First-principles data

| compound | symmetry | case | functional | volume [Å3/atom] | lab value |
|---|---|---|---|---|---|
| TaMo5 | P2/m, No. 10 | -2% uniaxial strain parallel to [100] | CHGNet 0.3.0 (machine-learned potential) | 16 | - |
| Ga3NAs2 | P3m1, No. 156 | - | r2SCAN meta-GGA | 19 | - |
| wurtzite CdTe | P63mc | - | r2SCAN meta-GGA | 35 | CdTe (F-43m): volume = 34.01 Å³/atom (diffraction) |
| Fe2Ni3Ag | P4/mmm, No. 123 | - | PET-OMat-S (machine-learned potential) | 12 | - |
| InLaPt2Al2 | P-3m1, No. 164 | - | mBEEF | 20 | - |
| Ti2SSeTe2 | Pm, No. 6 | - | rVV10 | 25 | - |
| BaRhAg2 | R-3m, No. 166 | - | r2SCAN+SOC | 25 | - |
| B2 YAl | - | - | DFT-LDA | 22 | - |
| La3TeS2 | P-3m1, No. 164 | - | HSE06 hybrid DFT | 28 | - |
| CsNaZnO2 | C2/c, No. 15 | - | DFT (PBEsol) | 16 | - |
| orthorhombic tridymite (SiO2) | C2221, No. 20 | at a pressure of 3 GPa | DFT-LDA | 12 | SiO2 (C2221) at ambient pressure: volume = 15.08 Å³/atom (diffraction) |
| RhTi3 | Pm-3m, No. 221 | - | r2SCAN meta-GGA | 16 | - |
| BaSbBi | Cmmm, No. 65 | at a pressure of 4.5 GPa | DFT (PBEsol) | 31 | - |
| YMgNS | R-3m, No. 166 | - | HSE06+D3(BJ) | 17 | - |
| BaAuSn | P63/mmc, No. 194 | under biaxial strain of +1.5% in the (11-20) plane | HSEsol | 32 | - |
| TeSe2 | C2 | -1.5% biaxial strain in the (010) plane | rev-vdW-DF2 | 27 | - |